Calculated properties

When orthorhombic YNiO3 (space group Pnma) is calculated with r²SCAN+rVV10, the computed band gap is 0.19 eV.
When KReO4 (space group I41/a) is calculated with DD-r²SCANH with spin-orbit coupling, the computed band gap is 7.75 eV.
When Ac3SnS3 (space group C2) is calculated with HSE, the computed band gap is 0.60 eV.
We ran r²SCAN on orthorhombic BiRhTe (space group Pca2_1) and found that its computed band gap is 0.07 eV.
When tetragonal Cs2MgI4 (space group I4/mmm) is calculated with HSEsol, the computed band gap is 3.63 eV.
We ran HSE on tetragonal Ag2BeI4 (space group I-42m) and found that its computed band gap is 3.47 eV.
We ran HSE on cubic Ba2HfWO6 (space group Fm-3m) and found that its computed band gap is 0.00 eV.
When tetragonal K2CdO2 (space group I4/mmm) is calculated with HSE, the computed band gap is 3.13 eV.
We ran r²SCAN on trigonal Li2MnAlH6 (space group P-3m1) and found that its computed band gap is 1.63 eV.
When trigonal Li2ZrN2 (space group P-3m1) is calculated with HSE, the computed band gap is 2.77 eV.
When trigonal Sc2CBrCl (space group P3m1) is calculated with HSE, the computed band gap is 1.54 eV.
When orthorhombic SnI2F2 (space group Cmce) is calculated with HSE, the computed band gap is 1.32 eV.
We ran r²SCAN+rVV10 on tetragonal K2Mn4As3F (space group I-4m2) and found that its computed band gap is 0.60 eV.
When tetragonal CuCr2Se3Cl (space group P4_1) is calculated with r²SCAN, the computed band gap is 0.63 eV.
When tetragonal ErFe4P2 (space group P4_2/mnm) is calculated with r²SCAN (remark: 4f levels left out), the computed band gap is 0.00 eV.
We ran DD-r²SCANH with spin-orbit coupling on monoclinic LuHf2TaO8 (space group C2) and found that its computed band gap is 6.10 eV.
When monoclinic BaAlF5 (space group P2_1/m) is calculated with r²SCAN, the computed band gap is 8.17 eV.
When SbTe2 (space group C2/m) is calculated with r²SCAN, the computed band gap is 0.10 eV.
We ran HSEsol on cubic InAl3P4 (space group P-43m) and found that its computed band gap is 2.29 eV.
We ran HSE on kesterite Cu2CdGeS4 (space group I-4) and found that its computed band gap is 1.64 eV. When Cu2CdGeS4 (Pmn21) is measured, the band gap is 2.04 eV (powder, external quantum efficiency edge).
When orthorhombic Cs2AgAlC6 (space group Amm2) is calculated with GW (G₀W₀@r²SCAN), the computed band gap is 4.92 eV.
When NiSn(BO3)2 (space group R-3) is calculated with HSE, the computed band gap is 5.20 eV.
When monoclinic Ba2AcBiO6 (space group P2_1/c) is calculated with HSE, the computed band gap is 3.41 eV.
We ran GGA-PBE on tetragonal Mn2VF6 (space group P4_2/mnm) and found that its computed band gap is 0.71 eV.
We ran HSE on orthorhombic Rb2AuAs (space group Cmcm) and found that its computed band gap is 1.58 eV.
We ran HSE on monoclinic Cu2ZnSiTe4 (space group Pc) and found that its computed band gap is 1.35 eV. Experiment gives Cu2ZnSiTe4 (stannite, I-42m) a band gap of 1.47 eV (300 K, direct).
When RbI (space group Cmcm) is calculated with GGA-PBE, the computed band gap is 3.48 eV. Measurements on RbI (Fm-3m) find a band gap of 6.2 eV (at an uncertain temperature).
When rhombohedral NaPO3 (space group R32) is calculated with r²SCAN, the computed band gap is 5.45 eV.
When trigonal Tl2Bi2S (space group P-3m1) is calculated with HSE, the computed band gap is 0.00 eV.
We ran HSE on hexagonal BaCaSn (space group P-62m) and found that its computed band gap is 0.00 eV.
We ran r²SCAN+U on monoclinic Rb3CrO4 (space group P2_1) and found that its computed band gap is 0.72 eV.
We ran HSE on monoclinic LiMgGaH6 (space group C2) and found that its computed band gap is 4.43 eV.